{"formula": "ceria (CeO₂)", "observed": "band gap 3.2 eV (fluorite, single crystal, UV-visible absorption)", "xc": "GGA-PBEsol", "theoretical largest energy gap near the Fermi level [eV]": 1.925, "theoretical E_gap (HOMO-LUMO) [eV]": 1.925}
{"formula": "WSeTe", "case": "neutral Se vacancy defect (VSe) in a sheet, 36-atom supercell", "xc": "HSE", "theoretical largest energy gap near the Fermi level [eV]": 1.593, "theoretical E_gap (HOMO-LUMO) [eV]": 1.593}
{"formula": "2H-MoSSe", "sg": "P6₃mc, #186", "case": "I-for-S substitution (IS), +1.5% (0001) epitaxial strain, dopant fraction 1/8", "observed": "MoSSe (P3m1): optical gap 1.68 eV (film, 1 layer, photoluminescence)", "xc": "r²SCAN", "theoretical largest energy gap near the Fermi level [eV]": 0.488, "theoretical E_gap (HOMO-LUMO) [eV]": 0.000}
{"formula": "WMoS₂Se₂", "sg": "Pm, #6", "case": "As-for-Se substitution (AsSe) (site 1 of 4), site fraction 1/8", "observed": "WMoS2Se2 (alloy, P63/mmc): optical gap 1.74 eV (nanostructure, UV-Vis absorbance)", "xc": "optB88-vdW", "theoretical largest energy gap near the Fermi level [eV]": 0.419, "theoretical E_gap (HOMO-LUMO) [eV]": 0.000}
{"formula": "InAlO₃", "sg": "C2/m, #12", "xc": "GGA-PBE", "theoretical largest energy gap near the Fermi level [eV]": 2.471, "theoretical E_gap (HOMO-LUMO) [eV]": 2.471}
{"formula": "ordered Sb₂S₁.₅Se₁.₅", "sg": "Pm, #6", "observed": "Sb2S1.5Se1.5 (alloy, Pnma): band gap 1.33 eV (nanostructure, optical absorption)", "xc": "HSE06@PBE", "theoretical largest energy gap near the Fermi level [eV]": 1.280, "theoretical E_gap (HOMO-LUMO) [eV]": 1.280}
{"formula": "SnSi5C6", "sg": "P3m1", "xc": "HSE", "theoretical largest energy gap near the Fermi level [eV]": 1.560, "theoretical E_gap (HOMO-LUMO) [eV]": 1.560}
{"formula": "Cs4I3Br", "sg": "Im-3m", "xc": "HSE", "theoretical largest energy gap near the Fermi level [eV]": 4.768, "theoretical E_gap (HOMO-LUMO) [eV]": 4.768}
{"formula": "Al2SeS", "sg": "P-6m2", "xc": "PBE+D3(BJ)", "theoretical largest energy gap near the Fermi level [eV]": 1.269, "theoretical E_gap (HOMO-LUMO) [eV]": 1.269}
{"formula": "Ba₃ZrSn₂O₉", "sg": "P4/mmm, #123", "case": "Sr-for-Ba substitution (SrBa) (site 1 of 2), site fraction 1/6", "xc": "GGA-PBEsol", "theoretical largest energy gap near the Fermi level [eV]": 1.500, "theoretical E_gap (HOMO-LUMO) [eV]": 1.500}
{"formula": "Rb₄Pd₃Ni₃S₈", "sg": "C2, #5", "xc": "GGA-PBEsol", "theoretical largest energy gap near the Fermi level [eV]": 0.813, "theoretical E_gap (HOMO-LUMO) [eV]": 0.813}
{"formula": "CuPt-type In₀.₅Ga₀.₅P", "case": "neutral P-on-In antisite defect (PIn), 28-atom supercell", "observed": "undoped In0.5Ga0.5P (CuPt-ordered, R3m): band gap 1.8 eV (298 K, spontaneously ordered sample, approximate value)", "xc": "PBE0@PBE", "remark": "doubtful", "theoretical largest energy gap near the Fermi level [eV]": 1.277}
{"formula": "ordered Sn₀.₁₂₅Si₀.₃₇₅Ge₀.₅", "sg": "Pmm2, #25", "case": "neutral Sn-on-Ge antisite defect (SnGe) (next to 4 Si), 32-atom supercell", "xc": "r2SCANh", "theoretical largest energy gap near the Fermi level [eV]": 0.948, "theoretical E_gap (HOMO-LUMO) [eV]": 0.948}
{"formula": "Al4Se3S", "sg": "P3m1", "case": "Ge substituting for Al (site 3 of 4), 1 in 16", "xc": "HSEsol", "theoretical largest energy gap near the Fermi level [eV]": 1.314, "theoretical E_gap (HOMO-LUMO) [eV]": 0.000}
{"formula": "BiSbTe₃", "sg": "P1, #1", "case": "neutral Te vacancy defect (VTe) (site 9 of 9), 30-atom supercell", "xc": "r2SCANh", "theoretical largest energy gap near the Fermi level [eV]": 0.712, "theoretical E_gap (HOMO-LUMO) [eV]": 0.712}
{"formula": "ordered Mg₀.₃₇₅Zn₀.₆₂₅O", "sg": "Imm2, #44", "case": "Cd-for-Mg substitution (CdMg) (site 2 of 3), site fraction 1/6", "xc": "GGA-PBE", "theoretical largest energy gap near the Fermi level [eV]": 1.272, "theoretical E_gap (HOMO-LUMO) [eV]": 1.272}
{"formula": "ordered Ga₀.₂Al₀.₈P", "sg": "Cm, #8", "case": "Si-for-Al substitution (SiAl) (site 1 of 2), site fraction 1/12", "xc": "GGA-PBE", "theoretical largest energy gap near the Fermi level [eV]": 1.528, "theoretical E_gap (HOMO-LUMO) [eV]": 0.000}
{"formula": "ordered Cd₀.₅Zn₀.₅S", "sg": "Cmc2₁, #36", "case": "Sb-for-Cd substitution (SbCd), doped with 12.5% antimony, biaxially strained by -2% in the ordered crystal's own (10-10) plane", "xc": "GGA-PBEsol", "theoretical largest energy gap near the Fermi level [eV]": 1.266, "theoretical E_gap (HOMO-LUMO) [eV]": 0.000}
{"formula": "ordered Hf₀.₅Zr₀.₅O₂", "sg": "Cmmm, #65", "case": "Ti-for-Zr substitution (TiZr), site fraction 1/4", "xc": "r²SCAN", "theoretical largest energy gap near the Fermi level [eV]": 3.165, "theoretical E_gap (HOMO-LUMO) [eV]": 3.165}
{"formula": "Mg2Cl3Br", "sg": "P3m1", "xc": "PBE+D3(BJ)", "theoretical largest energy gap near the Fermi level [eV]": 4.601, "theoretical E_gap (HOMO-LUMO) [eV]": 4.601}
{"formula": "InAl3O6", "sg": "R3", "case": "neutral In vacancy, 40-atom cell", "xc": "DFT-LDA", "theoretical largest energy gap near the Fermi level [eV]": 3.543, "theoretical E_gap (HOMO-LUMO) [eV]": 0.015}
{"formula": "zinc-blende GaN", "sg": "F-43m", "observed": "band gap 3.3 eV (zincblende, 0 K, direct)", "xc": "GGA-PBE", "theoretical largest energy gap near the Fermi level [eV]": 1.757, "theoretical E_gap (HOMO-LUMO) [eV]": 1.757}
{"formula": "Na₂PtH₆", "sg": "Fm-3m, #225", "case": "Li-for-Na substitution (LiNa), site fraction 1/8", "xc": "LAK", "theoretical largest energy gap near the Fermi level [eV]": 3.933, "theoretical E_gap (HOMO-LUMO) [eV]": 3.933}
{"formula": "Ge₅Si₉", "sg": "R3m, #160", "xc": "HSE06@PBE", "remark": "doubtful", "theoretical largest energy gap near the Fermi level [eV]": 0.981, "theoretical E_gap (HOMO-LUMO) [eV]": 0.981}